Q: What does HSE06 give for Mn5CoSi6 (Immm) (remark: not the ground state)?
A: The magnetization M is 1.0 μB/atom.

Task: estimate the RPA@r2SCAN result for ZrGe2 (P6/mmm).
Answer: formation energy from the elements -0.1 eV per atom

Q: What does r2SCAN+SOC give for AlNb<sub>3</sub>N<sub>2</sub> (P6<sub>3</sub>/mmc) (ε<sub>biax</sub> = -1% in the (0001) plane)?
A: The cell volume per atom is 13 Å^3/atom.

Q: What does HSE12s give for PtCrMo<sub>2</sub>N (P4/mmm) (remark: doubtful)?
A: The magnetization M is 0.1 μB/atom.

Q: What does PBEsol give for NbTaAl<sub>2</sub>O<sub>8</sub> (Pnc2) (P = 12 GPa)?
A: The calculated minimum direct energy gap is 3.138 eV.

Q: What does PBEsol give for Au5Al2 (C2/c)?
A: The density of states N(E) averaged over approximately E<sub>F</sub> ± 0.4 eV is 0.268 states/eV per atom.

Q: What does PBEsol give for Ba3ZrTi2O9 (P-3m1)?
A: The lattice constant a is 5.710 angstrom, the cell parameter along the c axis is 7.003 angstrom, the density is 6.239 g/cc and the mean distance to the closest neighbouring atom is 2.155 angstrom.

Task: estimate the MACE-MPA-0 (machine-learned potential) result for Sn<sub>2</sub>MgSe<sub>3</sub> (C2/m) (C2/m ordering).
Answer: speed of sound (shear waves, polycrystal) 1.970 km/s and θ<sub>D</sub> from elastic constants 222.2 K

Q: What does PBEsol give for Ga<sub>4</sub>Ba<sub>3</sub>Si<sub>2</sub> (C2/m)?
A: The density of states N(E) averaged over approximately E<sub>F</sub> ± 0.2 eV is 0.486 states/eV per atom.

Q: What does PET-MAD-S 1.6+D3(BJ) (machine-learned potential) give for monoclinic yttrium(III) oxide (+4.5% biaxial strain in (010), no Poisson relaxation)?
A: The energy relative to the unstrained structure is 52.98 meV per atom and the mean in-plane stress (negative in compression) is 12.68 GPa.

Q: What does r2SCAN+SOC give for Cu3Se2 (R32) (at 12 GPa)?
A: The cell volume per atom is 15 Å^3/atom.
Experimentally, Cu3Se2 (P-421m) at ambient pressure has a volume of 17.54 Å³/atom (diffraction).

Task: estimate the LDA result for orthorhombic tridymite (silicon dioxide) (C222<sub>1</sub>).
Answer: calculated band gap 5.4 eV
Experimentally, SiO2 (quartz, P3121) has a band gap of 9.0 eV (approximate).

Task: estimate the PET-OMat-S (machine-learned potential) result for BiIrZr<sub>6</sub>Sb (P-62c).
Answer: cell volume per atom 22 Å^3/atom

Task: estimate the r²SCAN result for CaCd<sub>3</sub>O<sub>4</sub> (Cmmm) (ε<sub>biax</sub> = -0.5% in the (001) plane).
Answer: cell volume per atom 13 Å^3/atom

Q: What does HSE06 give for TiZr<sub>3</sub>O<sub>8</sub> (I-42m) (ε<sub>biax</sub> = +0.8% in the (001) plane)?
A: The lattice constant a is 5.067 angstrom, the cell parameter along the c axis is 10.38 angstrom, the density is 5.604 g/cc, the mean distance to the closest neighbouring atom is 1.982 angstrom, the shortest Ti–X distance (X in the first shell) is 1.848 angstrom and the distance from titanium to the furthest atom in its first coordination sphere is 1.848 angstrom.

Q: What does HSE06 give for Mn<sub>3</sub>Ti<sub>9</sub>CN<sub>2</sub> (P-3m1)?
A: The calculated band gap is 0.0 eV.

Task: estimate the PET-OMat-S (machine-learned potential) result for CoZr<sub>4</sub>Se<sub>8</sub> (C2/m).
Answer: modulus of rigidity (Hill average) 32.57 GPa, Hill-averaged Young's modulus 79.98 GPa, ν (Hill average) 0.228, longitudinal wave velocity of the polycrystalline aggregate 3.967 km/s, speed of sound (shear waves, polycrystal) 2.355 km/s and θ<sub>D</sub> from elastic constants 273.2 K

Task: estimate the r²SCAN result for Hg2SnGeSb3P (P1).
Answer: cell volume per atom 31 Å^3/atom

Task: estimate the r2SCAN+D3(BJ) result for C6H8Te4 (P1) (at 4 GPa).
Answer: hole effective mass (harmonic mean over directions) 0.897 m₀

Task: estimate the PET-OMat-S (machine-learned potential) result for TaTiCo4Mo2 (P-4m2).
Answer: compression modulus 189 GPa

Q: What does LAK give for ZnCa (Pm-3m)?
A: The cell volume per atom is 25 Å^3/atom.

Q: What does r²SCAN give for Mg4SiGe3P2As6 (P1) (+0.75% uniaxial strain along [001])?
A: The distance from arsenic to the furthest atom in its first coordination sphere is 2.646 angstrom and the mean ε<sub>trans</sub> is -0.250 %.

Q: What does PET-MAD-S 1.6 (machine-learned potential) give for BiSrCsBr<sub>6</sub> (P-31c) (remark: without LO-TO splitting)?
A: The highest phonon wavenumber at q = 0 (without LO–TO splitting) is 175 cm-1.

Task: estimate the r²SCAN result for CoRuW<sub>2</sub> (P4/mmm).
Answer: cell volume per atom 14 Å^3/atom

Task: estimate the evGW@r2SCAN result for RbBrCl<sub>2</sub> (R-3m) (ε<sub>biax</sub> = -1% in the (0001) plane).
Answer: calculated minimum direct energy gap 6.507 eV

Q: What does PBEsol+D3 give for Rb2MgCdF6 (Fm-3m) (+2% biaxial strain in the (001) plane, other dimensions held) (remark: doubtful)?
A: The hole effective mass (harmonic mean over directions) is 3.152 m₀.

Q: What does PBEsol+DMFT give for Mn<sub>2</sub>CaO<sub>3</sub> (Cmmm) (lattice parameters set to CaCu<sub>2</sub>O<sub>3</sub> values)?
A: The maximum dynamically screened moment of a d shell in the paramagnetic state is 4.665 μ_B and the maximum equal-time d-shell moment is 4.701 μ_B.

Task: estimate the rev-vdW-DF2 result for ScGeSe<sub>3</sub> (Cmc2<sub>1</sub>).
Answer: formation energy from the elements -0.9 eV per atom

Q: What does SOGGA give for FePt3Mg2 (P4/mmm)?
A: The density of states N(E) averaged over approximately E<sub>F</sub> ± 0.2 eV is 0.761 states/eV per atom, the near-E<sub>F</sub> spin polarization is -58.37 % and the largest single-site spin moment (m<sub>max</sub>) is 3.119 μ_B.

Task: estimate the r²SCAN result for Mo<sub>8</sub>Ni (I4/mmm).
Answer: C<sub>33</sub> 411.6 GPa, C<sub>44</sub> 79.15 GPa, ν (Hill average) 0.351, longitudinal wave velocity of the polycrystalline aggregate 6.105 km/s, speed of sound (shear waves, polycrystal) 2.927 km/s and θ<sub>D</sub> from elastic constants 395.9 K

Q: What does rVV10 give for C<sub>6</sub>H<sub>10</sub>Cl<sub>4</sub>N<sub>4</sub>Sn (P-1) (P = 2 GPa)?
A: The cell volume per atom is 12 Å^3/atom.

Task: estimate the HSE06 result for AuPd<sub>2</sub>Pt (P4/mmm) (ε<sub>biax</sub> = +1% in the (001) plane).
Answer: density of states N(E) averaged over approximately E<sub>F</sub> ± 0.2 eV 0.946 states/eV per atom, average v<sub>F</sub> 3.890 10⁵ m/s and mean in-plane stress (negative in compression) 1.341 GPa